First-principles data

Q: What does DFT-PBEsol give for SrMgOTe [P63mc]?
A: The volume is 24 Å³ per atom.

Task: estimate the OFR2 result for Ta3HfV2C6 [P4mm].
Answer: volume 11 Å³ per atom

Task: estimate the DFT-HSE06 result for PbTiSe3 [P-1].
Answer: volume 26 Å³ per atom

Task: estimate the r2SCAN+rVV10 result for Ni5GeGa [P4/mmm].
Answer: volume 12 Å³ per atom

Task: estimate the optB88-vdW result for As2S3 [Pnma].
Answer: volume 22 Å³ per atom
Experiment gives As2S3 (P21/c) a volume of 23.14 Å³/atom (diffraction).

Q: What does DFT-r2SCAN give for wurtzite ZnS?
A: The volume is 20 Å³ per atom.
When ZnS (P63mc) is measured, the volume is 19.81 Å³/atom (diffraction).

Task: estimate the DFT (LDA) result for GaInAsSb [P3m1] (under biaxial strain of +0.75% in the (11-20) plane).
Answer: volume 28 Å³ per atom

Q: What does DFT (LDA) give for Ir3Cu [P4/mmm]?
A: The volume is 13 Å³ per atom.

Q: What does DFT-r2SCAN give for La2Ni8PtSi [Immm]?
A: The volume is 14 Å³ per atom.

Q: What does SevenNet-l3i5 (machine-learned potential) give for KLi2F3 [I4/mmm]?
A: The volume is 12 Å³ per atom.

Task: estimate the DFT-r2SCAN result for In3AlSb3As [Pmm2].
Answer: volume 32 Å³ per atom

Task: estimate the DFT-r2SCAN result for Pt4S3O [I-42m].
Answer: volume 17 Å³ per atom

Q: What does PET-OMat-S+D3(BJ) (machine-learned potential) give for ZrGeO4 [I-4m2]?
A: The volume is 13 Å³ per atom.
Experiment gives ZrGeO4 (I41/a) a volume of 10.41 Å³/atom (diffraction).

Task: estimate the HISS result for WNi3 [Pm-3m].
Answer: volume 12 Å³ per atom

Task: estimate the TM result for Ti2NbWN2 [P4mm].
Answer: volume 12 Å³ per atom

Q: What does DFT-r2SCAN give for Lu3GeSe2 [Immm]?
A: The volume is 23 Å³ per atom.

Task: estimate the DFT-HSE06 result for K2PbHfTe4 [P2/m] (at a pressure of 0.5 GPa).
Answer: volume 35 Å³ per atom

Task: estimate the Hartree-Fock+SOC result for BaCa2O3 [Immm].
Answer: volume 17 Å³ per atom

Q: What does PET-MAD-S 1.6 (machine-learned potential) give for Ba2ZnWO6 [Fm-3m]?
A: The volume is 13 Å³ per atom.
As measured, it has a volume of 13.37 Å³/atom (diffraction).

Task: estimate the WC result for RbLiAg2Te2 [P-3m1].
Answer: volume 27 Å³ per atom

Q: What does DFT-r2SCAN give for Rb2TiCl2Br4 [C2/m]?
A: The volume is 31 Å³ per atom.

Task: estimate the DFT-r2SCAN result for Nb5Zn [P-62m].
Answer: volume 18 Å³ per atom

Task: estimate the DFT-PBEsol result for CaAlAsO [P63mc].
Answer: volume 18 Å³ per atom

Task: estimate the EAM (force field) result for L11 PdPt [R-3m].
Answer: volume 15 Å³ per atom